First-principles data

PET-OMat-S (machine-learned potential) gives GaGeSi6 (R3) a formation energy from the elements of 0.18 eV/atom.
r²SCAN gives LiAu2ZnAl (P3m1) a phonon resistivity ρ_ph perpendicular to c at T = 300 K of 11.97 uOhm cm, a c-axis electron-phonon resistivity at 300 K of 9.047 uOhm cm, a λ_ep of 0.517 and a 300 K electron mean free path of 10.44 nm.
GGA-PBEsol gives beta-bismuth tetratitanate (+1% uniaxial strain along [010]) (remark: without LO-TO splitting) a maximum zone-center phonon frequency (no LO-TO splitting) of 881 cm⁻¹.
SevenNet-l3i5 (machine-learned potential) gives CsLaS2 (P63/mmc) a Hill-averaged shear modulus G_H of 17.79 GPa, a Young's modulus (Voigt–Reuss–Hill average) of 45.36 GPa, an elastic tensor component C11 of 62.28 GPa, an elastic tensor component C12 of 22.08 GPa, an elastic tensor component C13 of 18.97 GPa and an elastic tensor component C33 of 57.97 GPa.
mBJ predicts that SrSnN2 (I-42d) has an electron effective mass of 0.34 m_e.
r²SCAN gives K3Na6As2P (Immm) (+3% biaxial strain in the (010) plane, other dimensions held) a strain energy E_s of 7.336 meV per atom and an avg. in-plane stress (+ = tension) of 1.510 GPa.
GFN1-xTB (tight binding) gives SnGe5C2 (R3m) (+1.5% biaxial strain in the (0001) plane, other dimensions held) a DOS near E_F (about ±0.2 eV) of 0.163 states/eV per atom, a strain energy E_s of 4.028 meV per atom and an avg. in-plane stress (+ = tension) of 1.871 GPa.
MACE-MPA-0 (machine-learned potential) predicts that LaSbO4 (lanthanum orthoantimonate) (I41/a) (remark: without LO-TO splitting) has a maximum zone-center phonon frequency (no LO-TO splitting) of 696 cm⁻¹.
r²SCAN predicts that Ag2CdGeSe3Te (Cm) (+0.8% biaxial strain in the (010) plane) (remark: without LO-TO splitting) has a maximum zone-center phonon frequency (no LO-TO splitting) of 258 cm⁻¹.
PET-MAD-S 1.6+D3(BJ) (machine-learned potential) predicts that FrTl2NbS4 (I-42m) (-0.8% uniaxial strain along [110]) has a strain energy E_s of -0.735 meV per atom and an axial stress under uniaxial loading (tensile positive) of 0.281 GPa.
PET-OMAD-S (machine-learned potential) predicts that AgGaO2 (silver gallium oxide) (I-42d) (remark: doubtful: the cell is unstable against strain in DFT) has a Hill-averaged shear modulus G_H of 17.73 GPa, a Young's modulus (Voigt–Reuss–Hill average) of 50.52 GPa, an elastic tensor component C11 of 151.1 GPa, an elastic tensor component C12 of 118.3 GPa, an elastic tensor component C13 of 103.0 GPa and an elastic tensor component C33 of 107.0 GPa.
GGA-PBEsol predicts that NbRh (Cmmm) has a DOS near E_F (about ±0.2 eV) of 0.901 states/eV per atom, an average Fermi velocity of 4.018 10⁵ m/s, an isotropically averaged Drude plasma energy of 5.801 eV and a direction-averaged resistivity scaling figure of merit (ρ_0λ) of 7.336 10⁻¹⁶ Ω m².
r2SCANh predicts that chalcopyrite GaAlN2 has a theoretical band gap E_g of 4.15 eV.
GGA-PBEsol gives CaSO4 (calcium sulfate) (I41/amd) a lowest Γ-point phonon frequency excluding acoustic modes (imaginary reported as negative) of 86.08 cm⁻¹, a mean phonon thermal conductivity κ_ph at a temperature of 300 K of 6.701 W/(m K), a lattice thermal conductivity perpendicular to the c axis at 300 K of 5.249 W/(m K), a c-axis component of the lattice thermal conductivity tensor at 300 K of 9.604 W/(m K) and a directionally averaged lattice thermal conductivity at 300 K without isotope scattering of 6.768 W/(m K). Experimentally, CaSO4 (anhydrite, Cmcm) has a thermal conductivity of 4.77 W/(m K) (298 K), a thermal conductivity of 4.76 W/(m K) (polycrystal, 298 K) and a thermal conductivity of 4.8 W/(m K) (approximate value for rock-forming mineral).
r2SCAN+D3(BJ)-ATM predicts that ZnIn2Se4 (zinc indium selenide) (Fd-3m) has a volume of 24.6 Å³ per atom. Experimentally, ZnIn2Se4 (I-4) has a volume of 26.60 Å³/atom (diffraction).
GGA-PBEsol gives K2NbRuO6 (Fm-3m) a formation energy from the elements of -1.98 eV/atom.